DFT results

Crystal & Symmetry & Case & Functional & Result & experiment \\
\hline
Ag$_2$Cu$_2$Al & R3m & - & EAM (force field) & lowest optical phonon at the zone centre (negative if imaginary) 50.25 cm⁻¹ & - \\
orthorhombic dicalcium germanide & - & - & PET-OMat-S (machine-learned potential) & volume 28 Å³/atom & Ca2Ge (P63mc): volume 31.39 Å³/atom (diffraction) \\
NaAlSi & P4/nmm & Ge at the Al position ($\mathrm{Ge_{Al}}$), 1/8 substitution & DFT (PBEsol) & density of states within about 0.4 eV of the Fermi level 0.176 states/eV per atom & - \\
InGaAlAs$_3$ (11$\bar{2}$0) & P3m1 & t$_{film}$ = 8.3 Å & DFT (PBE) & mean distance to the nearest neighbour 2.502 Å; distance between the film's outermost nuclei 7.158 Å; shortest distance between two atoms 2.465 Å & - \\